DFT results

- ReSSe [I-4m2]: DFT-PBEsol theoretical widest gap near the Fermi level 0.398 eV, theoretical gap between filled and empty levels 0.398 eV [lab value: ReSSe (alloy, P-1): optical gap = 1.39 eV (exciton peak in optical absorption)]
- Mo2SSeTe2 [Cm], two-dimensional (2D) nanosheet, 4L: HSE06+D3 (remark: doubtful) ionization potential 5.5 eV
- CuNb2O6 [P-1]: HISS (remark: not the ground state) theoretical widest gap near the Fermi level 4.382 eV, theoretical gap between filled and empty levels 4.382 eV, largest spin moment on one atom 0.805 μB [lab value: CuNb2O6 (phase not stated): band gap = 1.9 eV (powder, p-type, solution combustion synthesis, calcined at 600 C)]
- potassium cyanide (KCN) [Pmmn], (001) face, d_slab = 5.3 Å: MVS electron affinity 0.3 eV
- SrRuAgP [P4/nmm], (100) surface, 7.9 Å film: hybrid DFT (HSE06) work function 3.7 eV
- Ba6Au3As2P [Immm]: rSCAN theoretical band gap 0.8 eV
- PuPb2 [I4_1/amd], neutral Pb self-interstitial, 24-atom simulation cell: DFT-PBEsol (remark: doubtful: the result may have an error that comes from the set-up or the analysis) largest shift of a host atom 1.517 Å
- CaYAu2Ga4 [Amm2], Ca-site Zr, 1/4 substitution: DFT (r2SCAN) substitution energy 0.7 eV
- Fe3Pt5CoNi [Pm]: MACE-MPA-0 (machine-learned potential) energy of formation -0.2 eV per atom
- dreyerite (bismuth vanadate), Bi-site Ir, 1/6 substitution: DFT (r2SCAN) lattice constant c 6.391 Å, mean distance from the doped site to its 8 nearest neighbours 2.298 Å, change in volume per atom -2.192 %
- (110)-oriented SrMg3La2 surface [P4/mmm], d_slab = 11.3 Å: DFT-PBEsol theoretical band gap 0.0 eV
- (11-20)-oriented InGa2AlO6 surface [R-3], d_slab = 5.2 Å: TM electron affinity 4.8 eV
- (110)-oriented MgSnSb2 surface [I-42d], d_slab = 4.6 Å: DFT (r2SCAN) surface energy 0.4 J/m²
- Ti4SiC2Sb [P-6m2], neutral Sb-on-Ti antisite (site 1 of 2), 32-atom simulation cell: DFT (r2SCAN) density of states within about 0.4 eV of the Fermi level 0.492 states/eV per atom
- (100)-oriented CsCaMnCl6 surface [C2], d_slab = 10.4 Å: HSE12 theoretical band gap 2.4 eV
- Ba2SeTe [R-3m]: hybrid DFT (HSE06) energy of formation -2.2 eV per atom
- NaAg2Cl3 [I4/mmm]: DFT-PBEsol volume 21 Å³ per atom
- YZrCu2Ga2 [P-6m2], (11-20) surface, 4.2 Å film: DFT-PBEsol work function 4.1 eV
- HfV2O6 [C2/m], vanadium-site Fe, 1/6 substitution: r²SCAN+rVV10 net spin moment of the cell 9 μB, largest spin moment on one atom 3.786 μB
- ZrTaC2 [R-3m], Zr-site Hf, 1/8 substitution: hybrid DFT (HSE06) density of states within about 0.4 eV of the Fermi level 0.202 states/eV per atom
- RuPb3O6 [Cmc2_1]: hybrid DFT (HSE06) theoretical widest gap near the Fermi level 1.590 eV, theoretical gap between filled and empty levels 1.590 eV, largest spin moment on one atom 0.918 μB
- Fe4CoPd2Ni [P4mm]: DFT (r2SCAN) density of states within about 0.2 eV of the Fermi level 0.618 states/eV per atom, spin polarisation near the Fermi level -58.15 %, largest spin moment on one atom 3.191 μB
- MgCd3Se3Te [P3m1]: MACE-MPA-0 (machine-learned potential) lowest optical phonon at the zone centre (negative if imaginary) 25.93 cm⁻¹
- Y2OS2 [P2_1/c]: DD-r²SCANH theoretical widest gap near the Fermi level 4.115 eV, theoretical gap between filled and empty levels 4.115 eV